When In4NPAs2 (Pm) (+2.4% [010] uniaxial strain, lateral dimensions fixed) is calculated with DFT (PBE), the elastic strain energy is 4.130 meV atom⁻¹ and the uniaxial stress (tension positive) is 2.259 GPa.
We ran DFT (PBEsol) on a freestanding sheet of Ge2SSe and found that its valence band maximum below the vacuum level is 4.38 eV.
We ran DFT (PBEsol) on LiNiSn2 (P-3m1) and found that its lowest optical phonon frequency at Γ (imaginary shown as negative) is 116.6 cm⁻¹.
We ran DFT (r2SCAN) on CaMgHf2P4 (P4/mmm) and found that its lattice parameter a is 5.382 Å, its c lattice constant is 5.334 Å, its ρ_calc is 5.860 g/cm^3, its average nearest-neighbor distance is 2.667 Å, its min. Mg–1NN distance is 2.667 Å and its longest Mg bond length in the first coordination shell is 2.691 Å.
We ran GW (G0W0@PBE) on W2SSeTe2 (P3m1) and found that its calculated bandgap energy is 0.95 eV.
We ran rVV10 on Ge4STeSe2 (Pm) ((001) in-plane biaxial strain of -1%) and found that its calculated bandgap energy is 0.62 eV.
When K2NiF4-type Sr2ZrO4 ((001) in-plane biaxial strain of -3%) is calculated with DFT (r2SCAN) (remark: doubtful), the average electron effective mass is 0.51 m_0.
We ran DFT (PBE) on titanium dioxide (TiO2) (Fd-3m) ((001) in-plane biaxial strain of +3%) and found that its lowest optical phonon frequency at Γ (imaginary shown as negative) is 63.22 cm⁻¹, its mean electronic dielectric constant ε_∞ is 3.253, its isotropically averaged refractive index n(λ → ∞) is 1.804 and its birefringence n_∥ − n_⊥ relative to the optic axis is -0.075. When unstrained TiO2 (phase not stated) is measured, the refractive index is 2.555 (single crystal, at 690.7 nm, 298 K). When unstrained TiO2 (rutile, P42/mnm) is measured, the electronic permittivity is 7 (single crystal, direction not clearly stated) and the size of the birefringence is 0.287 (mean value).
We ran DFT (PBE) on TiWN (Cmmm) and found that its average volume per atom is 12.4 Å³/atom.
When LaNiAl (P-62m) is calculated with DFT (LDA), the mean density of states in a window of roughly ±0.2 eV centred on E_F is 0.764 states/eV per atom.
We ran PBE+D3(BJ) on InB2As3 (P-3m1) and found that its ρ_calc is 5.780 g/cm^3, its average nearest-neighbor distance is 2.133 Å, its lattice parameter a is 3.375 Å, its c lattice constant is 21.04 Å and its avg. 1NN shell distance (In site) is 2.448 Å.
When CsSnIBr2 perovskite (P4/mmm) (+1% uniaxial deformation along [110]) is calculated with DFT (PBEsol), the elastic strain energy is 0.246 meV atom⁻¹ and the uniaxial stress (tension positive) is 0.206 GPa.
When antiperovskite Ti3TlC is calculated with rSCAN, the mean density of states in a window of roughly ±0.2 eV centred on E_F is 0.761 states/eV per atom.
We ran revPBE+D3(BJ) on Mg2SnGeO6 (R3) and found that its average volume per atom is 10.7 Å³/atom.
When Ta4WN5 (P-6m2) is calculated with PET-OMat-S (machine-learned potential) (remark: without LO-TO splitting), the top zone-centre optical mode is 607 cm⁻¹.
When LaNd3Zr4O14 (R-3m) (-3% biaxial strain in the (11-20) plane) is calculated with CHGNet 0.3.0 (machine-learned potential), the elastic strain energy is 22.23 meV atom⁻¹ and the average in-plane stress (tensile positive) is -8.363 GPa.
When fluorite-type barium chloride (+1% uniaxial deformation along [001]) is calculated with PBE+D3(BJ), the average volume per atom is 32.7 Å³/atom. As measured, unstrained BaCl2 (Fm-3m) has a volume of 32.95 Å³/atom (diffraction).
When YAP (yttrium orthoaluminate) is calculated with DFT (PBE), the average volume per atom is 10.5 Å³/atom. In the lab, YAlO3 (P63/mmc) shows a volume of 12.34 Å³/atom (diffraction).
When In2PSb (P-4m2) is calculated with DFT (LDA), the formation energy is -0.10 eV atom⁻¹.
When Ruddlesden-Popper Sr2SnO4 (I4/mmm) (-0.8% biaxial strain in the (110) plane) is calculated with DFT (PBEsol) (remark: doubtful), the hole effective mass (harmonic mean over directions) is 1.322 m_0.
We ran PBE+D3(BJ) on Ag2ZnIn2S5 (P3m1) (+3% biaxial strain in the (0001) plane) and found that its strain component in the direction normal to (0001) is -3.079 %.
When PbCdSe2 (P-6m2) (on the lattice of PbZnSe2) is calculated with rev-vdW-DF2, the mean density of states in a window of roughly ±0.2 eV centred on E_F is 0.405 states/eV per atom.
We ran DFT (PBE) on GaAlP2 (Cm) and found that its average electron effective mass is 0.22 m_0.
When Ge3Sn (P-4m2) is calculated with WC, the mean density of states in a window of roughly ±0.2 eV centred on E_F is 0.068 states/eV per atom.